Simulation summary

NbTi5O12 (C2/m, no. 12), biaxially strained by -2.4% in the (001) plane by rVV10 (remark: doubtful: the average over energy may be far from the value at the Fermi level itself, and can even change the other way) => density of states within about 0.4 eV of the Fermi energy 0.278 states/eV per atom
KAgSeO6 (P312, no. 149), at 12 GPa by GGA-PBE => volume per atom 12.7 Å^3/atom
NaH4BO4 (P21/c, no. 14) by PET-OMAD-S+D3(BJ) (machine-learned potential) => volume per atom 8.2 Å^3/atom; vs observed: volume = 8.88 Å³/atom (diffraction)
NbSn3S7Se (P3m1, no. 156), constrained to the NbMo3S7Se lattice by GGA-PBEsol => computed electronic band gap 0.00 eV
Fe6PtPd5 (P4/mmm, no. 123), -0.8% strain applied along the [100] axis by EAM (force field) => volume per atom 13.2 Å^3/atom
In3GaP4 (I422) by GGA-PBEsol => density ρ 5.772 g/cm^3, average nearest-neighbour interatomic distance 2.704 angstrom, a-axis lattice constant 6.746 angstrom, c 6.804 angstrom, ⟨dNN⟩ (P site, 2-fold coordination) 2.620 angstrom
simple cubic Si by GGA-PBE => computed electronic band gap 0.00 eV; vs observed: Si (diamond, Fd-3m): band gap = 1.14 eV (298 K)
MgZnO2 (Cm), -1% uniaxial strain along [100] by GGA-PBE => volume per atom 12.2 Å^3/atom
Al2SeS (R3m, no. 160) by PBE+D3(BJ) => CBM effective mass 0.49 m₀
Ga4Sb3P (P-43m), on the lattice of In4Sb3P by PET-OMAD-S (machine-learned potential) (remark: without LO-TO splitting) => ω_max(Γ) 223 cm-1
K2AgBr3 (P-3m1, no. 164) by PET-MAD-S 1.6 (machine-learned potential) => volume per atom 31.3 Å^3/atom
Cd4SeTe3 (R-3m, no. 166) by PET-OMAD-S (machine-learned potential) => volume per atom 25.8 Å^3/atom
Pt5Pd2NiSi8 (Pm, no. 6) by GGA-PBE => shortest Pt nearest-neighbour distance 2.372 angstrom, maximum first-shell bond length around platinum 2.947 angstrom
MoSiC2 (P63mc, no. 186) by r2SCAN+rVV10+SOC => volume per atom 11.6 Å^3/atom
columbite TiO2, -3% strain applied along the [010] axis by GFN1-xTB (tight binding) => volume per atom 9.0 Å^3/atom; vs observed: unstrained TiO2 (P42/mnm): volume = 10.41 Å³/atom (diffraction)
ScAlN2 (P4/mmm, no. 123), biaxially strained by -1.2% in the (100) plane by revPBE => strain energy 4.734 meV per atom, average in-plane stress (tensile positive) -6.278 GPa